First-principles data

As measured, CaGa2O4 (P21/c) has a volume of 13.29 Å³/atom (diffraction). At the GGA-PBEsol level, CaGa₂O₄ (P2₁/m, #11) shows an average volume per atom of 11.3 Å³ per atom. According to r²SCAN, HgMn3STe3 (Amm2) (remark: not the ground state) has a ΔH_f of -0.52 eV/atom. At the HSE level, Sc₂CH₂ (P-3m1, #164) (+1% biaxial strain parallel to (0001), zero out-of-plane strain) shows a DOS within ~0.2 eV of E_F of 0.083 states/eV per atom, a strain energy per atom of 2.193 meV/atom and a direction-averaged in-plane stress σ_ip (positive for tension) of 3.204 GPa. According to LDA, KLuO2 (P63/mmc) (remark: without LO-TO splitting) has an ω_max(Γ) of 516 cm-1. Experiment gives NiSi (Pnma) a volume of 12.10 Å³/atom (diffraction). At the GGA-PBEsol level, B20 NiSi shows an average volume per atom of 11.2 Å³ per atom. According to r²SCAN+rVV10, BiSbOS2 (P4/nmm) has a calculated E_g^dir of 0.381 eV. At the PET-OMat-S+D3(BJ) (machine-learned potential) level, AlPS₃Se (P1, #1) shows a lowest ω_opt(Γ) (< 0 if imaginary) of 79.67 cm-1. According to HSE, Ti₂InB₆ (R-3m, #166) has a ΔH_f of -0.41 eV/atom. According to GGA-PBEsol, SrMgSb (I4/mmm, #139) has a lowest ω_opt(Γ) (< 0 if imaginary) of 64.21 cm-1. According to PET-MAD-S 1.6 (machine-learned potential), Pd₃PtAg₄ (C222, #21) has a ΔH_f of -0.01 eV/atom. At the PET-MAD-S 1.6 (machine-learned potential) level, SbSO (I4/mmm, #139) (uniaxial strain ε = -2% along [110]) shows a lowest ω_opt(Γ) (< 0 if imaginary) of -51.89 cm-1. At the GGA-PBEsol level, K₄GaI₅ (I4, #79) shows an a-axis lattice constant of 10.91 Å, a c lattice constant of 6.925 Å, a crystal density of 3.470 g/cm^3, a mean nearest-neighbour (NN) spacing of 3.326 Å and an average distance between K and its 6 nearest neighbours of 3.481 Å. At the r²SCAN+D3(BJ) level, Hf₄S₅Te₃ (Pm, #6) (+1.6% strain along [100], no Poisson relaxation) shows a DOS within ~0.4 eV of E_F of 0.118 states/eV per atom, a strain energy per atom of 2.309 meV/atom and a σ_uniaxial (tensile > 0) of 1.777 GPa. At the PET-OMat-S (machine-learned potential) level, La₂CoNi₅Cu₄ (Cmmm, #65) shows an incompressibility of 119 GPa. According to GGA-PBEsol, Ag₂Zr₂Zn (I4/mmm, #139) has an average volume per atom of 18.0 Å³ per atom. According to HSE, Na₃Ag₃SbAs (R3m, #160) has a crystal density of 4.857 g/cm^3, a mean nearest-neighbour (NN) spacing of 2.841 Å, an a-axis lattice constant of 5.733 Å, a c lattice constant of 21.24 Å, an average distance between Sb and its 3 nearest neighbours of 2.729 Å and an average distance between As and its 3 nearest neighbours of 2.565 Å.